CaF2 in Fm-3m, at 8 GPa / PBE / atomic volume 12.9 Å3/atom; vs lab value: CaF2 (Fm-3m) at ambient pressure: volume 13.58 Å³/atom (diffraction)